First-principles data

GeMgZn in F-43m was studied in r²SCAN (remark: without LO-TO splitting), where its highest Γ-point phonon frequency equals 235 1/cm.

Within GGA-PBEsol, BaSr7Sn16 in Pm is found to have a ρ of 5.916 g/cm³, an avg. NN distance rNN of 3.103 Å, a lattice parameter a of 9.167 Å, a b-axis length of 7.015 Å, a lattice constant c of 11.57 Å and a conventional unit-cell parameter β of 90.64 degrees.

Ag2CuMo2 in I4mm ([001] axis strained uniaxially by +0.8%) was studied in EAM (force field) (remark: doubtful: it relaxed to a cell whose proportions differ from the given one's by over 8%), where its min. optical phonon freq. at Γ (imag. as negative) equals 70.59 1/cm.

Within MACE-MPA-0 (machine-learned potential), HfO6PbSc2 in R3 is found to have a min. optical phonon freq. at Γ (imag. as negative) of 78.07 1/cm.

Within HSE, CdP2 in I4122 is found to have a calculated E_gap of 1.38 eV. In experiments on CdP2 (P43212), the band gap is 2.06 eV (single crystal, 300 K).

Within r²SCAN, Ti2Zn in P63/mmc (on the lattice of Ti2Al) (remark: doubtful: the cells may be in different spin or electronic states, so their differences needn't come from the stated change) is found to have a net magnetization of 0.68 μB per atom.

Within MACE-MPA-0 (machine-learned potential), Hf2TiMnAl3 in P6mm (+2% uniaxial strain along [11-20]) is found to have an energy relative to the unstrained structure of 3.190 meV atom⁻¹ and a σ (uniaxial, tension positive) of 2.959 GPa.

TlV2 in I4/mmm was studied in GGA-PBEsol, where its Debye temperature derived from elastic moduli equals 372.4 K.

Within SevenNet-0 (machine-learned potential), Al3As2InSb2 in Amm2 is found to have a Debye temperature derived from elastic moduli of 237.1 K.

AlAuI4 in I-4 was studied in HSE, where its electron effective mass equals 0.37 m_0.

Ag2HgBr2I2 in P1 was studied in GGA-PBEsol, where its S-wave velocity of the polycrystalline material equals 0.928 km s⁻¹ and its Debye temperature derived from elastic moduli equals 96.39 K.

Within GAM, AgC4N3 (silver tricyanomethanide) in Ima2 is found to have a calculated minimum vertical band gap of 3.619 eV.

Within GGA-PBEsol, C3TaTi2 in Immm is found to have a mean atomic volume of 10.3 Å³ per atom.

Within PET-OMat-S (machine-learned potential), Be2CuGaTe4 in I-42m (remark: without LO-TO splitting) is found to have a highest Γ-point phonon frequency of 459 1/cm.

NaSrZnBi in F-43m was studied in HSE, where its mean atomic volume equals 30.0 Å³ per atom.

Ge2Pb3Sn in P3m1 was studied in r²SCAN, where its ρ equals 7.197 g/cm³, its avg. NN distance rNN equals 2.746 Å, its lattice parameter a equals 4.340 Å, its lattice constant c equals 25.05 Å and its average distance from the Pb site to its 4 nearest neighbors equals 3.009 Å.